DFT results

## orthorhombic Ag3Sn
r2SCAN results
cell volume per atom: 19 Å3/atom
experimental value: volume 18.49 Å³/atom (diffraction)

## NaZr8Al2Sn4N4 (Pm)
r2SCAN results
cell volume per atom: 20 Å3/atom

## monoclinic Al5Mo7N14 (Cm, monoclinic)
r2SCAN results
cell volume per atom: 10 Å3/atom

## Sr2SnSe3 (P-3m1)
r2SCAN results
cell volume per atom: 30 Å3/atom